Computed values

PBEsol run on spinel ZnCr₂S₄ finished: spin moment of Cr = 2.52 μB
B3LYP run on AlB2-type CrB₂ finished: spin moment of Cr = 2.32 μB; vs experiment: ordered moment = 0.5 μB (for Cr, in a cycloidal order, by neutron scattering, on a very thin sample)